Calculated properties

At the vdW-DF level, Sn₃GeTe₄ in R3m, rhombohedral (remark: doubtful: it includes the strain energy of another functional's geometry) shows a formation energy of -0.17 eV per atom.
At the DFT-r2SCAN level, tin-site antimony (Sb_{Sn}) (next to 4 Si) in Si₅Ge₃Sn₂ in R3m, rhombohedral (x_Sb = 16.7%) shows a density of states within about 0.4 eV of the Fermi level of 0.200 states/eV per atom.
According to DFT-PBE, Be₄Te₃Se in P-43m, cubic (remark: doubtful: it includes the strain energy of another functional's geometry) has an energy of mixing from BeTe and BeSe in the F-43m structure of 26.80 meV/atom.
According to DFT-PBE, Sn₄C₃Ge in R3m, rhombohedral has a formation energy of 0.76 eV per atom.
According to MS2, GeBiSb₃Te₇ in P3m1, trigonal has a computed gap between filled and empty levels of 0.186 eV.
According to optB86b-vdW, the Sn₂GeSi (11-20) surface in R3m, rhombohedral (film thickness: 4.3 Å, termination: H) has an ionization potential of 5.06 eV.
At the SevenNet-l3i5+D3(BJ) (machine-learned potential) level, GeSnO₄ in P2₁/c, monoclinic shows a formation energy of -1.70 eV per atom.
At the DFT-PBEsol level, Zn substituting for Ga (2-fold site) in PdGa5 in I4/mcm (1 in 20) (remark: doubtful) shows a substitution energy of 0.04 eV.
According to HSE06@PBE, a 2D sheet of Sn₂SiGeSe₈ has a computed band gap of 0.60 eV.
According to DFT-PBE, MoP in P-6m2, hexagonal has a volume of 14.6 Å³ per atom. As measured, MoP (P-6m2) has a volume of 14.35 Å³/atom (diffraction).
At the DFT (LDA) level, a neutral silicon-site vacancy (V_{Si}) (site 4 of 4) in SnSi₄CGe₄ in Cm, monoclinic (simulation box of 30 atoms) shows a density of states within about 0.4 eV of the Fermi level of 0.252 states/eV per atom.
According to DFT-PBE, magnesium-site indium (In_{Mg}) in MgZnO₂ in P3m1, trigonal (-1.5% biaxial strain in the (0001) plane, 1/9 doping) (remark: doubtful: it includes the strain energy of another functional's geometry) has a substitution energy of 3.69 eV.